DFT results

ordered K$_{0.5}$Na$_{0.5}$H (P4/mmm, No. 123); HSE06@PBE; calculated band gap: 3.5 eV
zinc-blende BeSe (F-43m), +2.4% uniaxial strain along [110]; DFT-PBEsol; volume: 17 Å³/atom
RhPtRuAl$_{3}$ (P4mm, No. 99); DFT (r2SCAN); volume: 14 Å³/atom
β-NiZn (Pm-3m); DFT-PBE; volume: 12 Å³/atom; vs expt.: volume = 12.30 Å³/atom (diffraction)
oldhamite (CaS); DFT (r2SCAN); volume: 23 Å³/atom; vs expt.: volume = 23.03 Å³/atom (diffraction)
ordered Nb$_{0.5}$Ta$_{0.5}$Mo (Fm$\bar{3}$m, No. 225); PET-MAD-S 1.6 (machine-learned potential); lowest optical phonon at the zone centre (negative if imaginary): 161.9 cm⁻¹
AlRh (P3m1, No. 156); DFT-PBEsol; density: 7.579 g/cm³; mean distance to the nearest neighbour: 2.482 Å; lattice constant a: 2.805 Å; lattice constant c: 8.354 Å; mean distance from the Rh site to its 12 nearest neighbours: 2.718 Å; vs expt.: AlRh (Pm-3m): density = 8.1 g/cm³ (X-ray)
TaWGe$_{4}$ (P4/mmm, No. 123); MACE-MPA-0 (machine-learned potential) (remark: without LO-TO splitting); top optical phonon: 251 cm-1
B2 W$_{0.5}$Mo$_{0.5}$; PET-OMAD-S (machine-learned potential); bulk modulus: 279 GPa
hexagonal close-packed Ti, -2.4% biaxial strain in the (0001) plane; DFT (r2SCAN); phonon-limited resistivity at 300 K: 43 μΩ cm; vs expt.: unstrained Ti (P63/mmc): resistivity = 42 μΩ cm (bulk)
AlBP2 (R3m), -2% uniaxial strain along [11-20]; PET-OMat-S (machine-learned potential); volume: 16 Å³/atom
RuO2 (P42/mnm), -1% uniaxial strain along [001]; GFN1-xTB (tight binding); energy relative to the unstrained cell: 0.971 meV/atom; uniaxial stress, positive in tension: -2.647 GPa
L12 ScAl$_{3}$ (Pm$\bar{3}$m, No. 221), -4.5% biaxial strain in the (110) plane; revPBE; density of states within about 0.2 eV of the Fermi level: 0.341 states/eV per atom; mean Fermi velocity: 6.527 10⁵ m/s; energy relative to the unstrained cell: 47.17 meV/atom; mean in-plane stress, positive in tension: -10.20 GPa
AlB2-type TaB$_{2}$ (P6/mmm, No. 191); DFT (r2SCAN); phonon-limited resistivity at 300 K: 12 μΩ cm; vs expt.: resistivity = 14 μΩ cm (295 K, handbook value)
AgCl (P6$_{3}$mc, No. 186); HSE06@PBE; calculated band gap: 2.6 eV; vs expt.: AgCl (Fm-3m): band gap = 3.28 eV
TaAgCuAl (P4mm); DFT-PBEsol; volume: 15 Å³/atom
cubic HgF$_{2}$, at 3 GPa; DFT-PBE; calculated smallest direct gap: 0.936 eV
Ta2Re3 (R-3m); DFT-PBEsol; density of states within about 0.2 eV of the Fermi level: 0.633 states/eV per atom; shear modulus (Hill average): 151.5 GPa; Young's modulus (Hill average): 391.6 GPa; elastic constant C11: 523.7 GPa; elastic constant C12: 232.5 GPa; elastic constant C13: 200.1 GPa
w-BN, at 2.5 GPa; WC; mean electron mass: 0.41 m_e
NaI (Fm$\bar{3}$m, No. 225); DFT-PBEsol; density: 3.785 g/cm³; mean distance to the nearest neighbour: 3.204 Å; lattice constant a: 6.408 Å; mean distance from the I site to its 6 nearest neighbours: 3.204 Å; vs expt.: density = 3.67 g/cm³ (nominal density), a = 6.47 Å
GaAl$_{2}$SbP$_{2}$ (P3m1, No. 156); DFT-PBE; volume: 24 Å³/atom
CaCu$_{5}$ (P6/mmm, No. 191); DFT (r2SCAN); density of states within about 0.2 eV of the Fermi level: 0.405 states/eV per atom; Drude plasma energy (mean over directions): 6.590 eV; Drude plasma energy (in the basal plane): 5.577 eV; Drude plasma energy (along c): 8.250 eV; resistivity times mean free path, ρλ (mean over directions): 9.498 10⁻¹⁶ Ω m²; resistivity times mean free path, ρλ (in the basal plane): 12.29 10⁻¹⁶ Ω m²
rutile GeO$_{2}$, at 3 GPa; GW (G0W0@PBE); calculated smallest direct gap: 3.823 eV; vs expt.: GeO2 (rutile, P42/mnm) at ambient pressure: band gap = 4.68 eV
L1₁-ordered PtCu, +3% biaxial strain in the (0001) plane; DFT-PBEsol (remark: doubtful); density of states within about 0.2 eV of the Fermi level: 0.505 states/eV per atom
W (Im-3m); SCAN; density of states within about 0.2 eV of the Fermi level: 0.403 states/eV per atom; mean Fermi velocity: 9.076 10⁵ m/s
CsCl-type ScAg, +1% uniaxial strain along [001]; DFT (r2SCAN); volume: 20 Å³/atom; vs expt.: unstrained ScAg (Pm-3m): volume = 19.86 Å³/atom (diffraction)
SrGaSnH (P3m1); PW91; volume: 23 Å³/atom; vs expt.: volume = 22.59 Å³/atom (diffraction)
ordered Mg$_{0.5}$Zn$_{0.5}$Se (P3m1, No. 156); WC; mean electron mass: 0.12 m_e
B2 AuZn (Pm$\bar{3}$m, No. 221); MS2; density of states within about 0.2 eV of the Fermi level: 0.233 states/eV per atom; mean Fermi velocity: 14.63 10⁵ m/s
AuAlGa (R$\bar{3}$m, No. 166), 2 + 2 superlattice; DFT-PBEsol; volume: 18 Å³/atom
hexagonal close-packed Re, +2.4% biaxial strain in the (0001) plane; DFT (r2SCAN); volume: 15 Å³/atom; vs expt.: unstrained Re (P63/mmc): volume = 14.71 Å³/atom (diffraction)
rock-salt LaSb (Fm$\bar{3}$m, No. 225); PBE+D3(BJ); density of states within about 0.2 eV of the Fermi level: 0.143 states/eV per atom